C6H5ON2Cl (P21/c): calculated and measured properties

Volume
- lab: 11.26 Å³/atom (293 K, diffraction)
- calculated, r2SCAN+rVV10: 10.49 Å³/atom
- calculated, HSE06+D3: 10.93 Å³/atom